NiMn2(BO3)2 in Pnnm, orthorhombic by r2SCAN+U (remark: the magnetic order is undecided) → net moment 0.18 μB per atom
NaCuCdI4 in I-4, tetragonal by r²SCAN → density 4.28 g/cm³, energy above competing phases 42 meV/atom, cohesive energy 2.33 eV/atom
thiogallate-type cadmium aluminum sulfide by r2SCANh → volume 22.8 Å³ per atom [experiment: volume 22.82 Å³/atom (diffraction)]
MgTa3C4 in R-3m, rhombohedral by GGA-PBEsol → net moment 0.00 μB per atom
YMn2P2 in I4/mmm, tetragonal by r²SCAN → density 5.38 g/cm³, energy above competing phases 152 meV/atom, cohesive energy 4.40 eV/atom, states at Fermi level 0.54 per eV per atom
V4C2N in C2 by r²SCAN → density 5.84 g/cm³, energy above competing phases 35 meV/atom, cohesive energy 6.35 eV/atom, states at Fermi level 0.50 per eV per atom
RbNbO3 in P63/mmc by r²SCAN → energy of formation -2.64 eV per atom
Ag2PdBr6 in R-3, rhombohedral by r2SCAN+rVV10 → net moment 0.00 μB per atom